DFT results

According to DFT (r2SCAN), B19 CuNiTi2 [Pmm2] has a volume of 14 Å³ per atom.
At the DFT (r2SCAN) level, ZnCaLi2F6 [R3] shows a volume of 11 Å³ per atom.
At the DFT (r2SCAN) level, Ba2PbCeO6 [P21/c] shows a volume of 16 Å³ per atom.
According to DFT (r2SCAN), U2PaCs3O9 [P-3m1] has a volume of 17 Å³ per atom.
According to r²SCAN+U, RbCoInF6 [C2/c] has a volume of 17 Å³ per atom.
According to r²SCAN+rVV10, AgYTeS [R-3m] has a volume of 25 Å³ per atom.
According to DFT (r2SCAN), Rb2Cr2O7 [P-1] has a volume of 18 Å³ per atom. As measured, it has a volume of 17.71 Å³/atom (293 K, diffraction).
According to r²SCAN+U, Cs2V3MoF12 [R-3m] has a volume of 17 Å³ per atom.
According to r²SCAN+U+rVV10, CrNaCs2Cl6 [Fm-3m] has a volume of 27 Å³ per atom.
At the DFT (r2SCAN) level, Tl3ReClF6 [P4/mbm] shows a volume of 20 Å³ per atom.
According to DFT (r2SCAN), Mg4VRh5 [P4/mmm] has a volume of 14 Å³ per atom.
At the r²SCAN+rVV10 level, Ce2RaTe3 [P-3m1] shows a volume of 37 Å³ per atom.
According to DFT (r2SCAN), Ca3GeSi2O9 [P-1] has a volume of 14 Å³ per atom.
According to DFT (r2SCAN), In3Nb2Sc4C3 [C2/c] has a volume of 17 Å³ per atom.
At the DFT (r2SCAN) level, Tc2CaSr3N6 [P-3m1] shows a volume of 19 Å³ per atom.
At the r²SCAN+rVV10 level, AcAgRb2Br6 [P21/c] shows a volume of 36 Å³ per atom.
At the DFT (r2SCAN) level, Ca6N3IF2 [P-3m1] shows a volume of 18 Å³ per atom.
According to r²SCAN+rVV10, ScHBr2 [R3m] has a volume of 19 Å³ per atom.
At the DFT (r2SCAN) level, WTi2Sc [P4/mmm] shows a volume of 19 Å³ per atom.
According to r²SCAN+rVV10, Eu2GeI6 [P-31m] has a volume of 41 Å³ per atom.
At the DFT (r2SCAN) level, IrRhTi2As2 [Pm] shows a volume of 17 Å³ per atom.
At the r²SCAN+rVV10 level, CdTlKCl6 [P312] shows a volume of 29 Å³ per atom.
At the r²SCAN+rVV10 level, C14H10Cl4 [P21] shows a volume of 12 Å³ per atom.
According to DFT (r2SCAN), Au8Ni4Y [I4/mmm] has a volume of 16 Å³ per atom.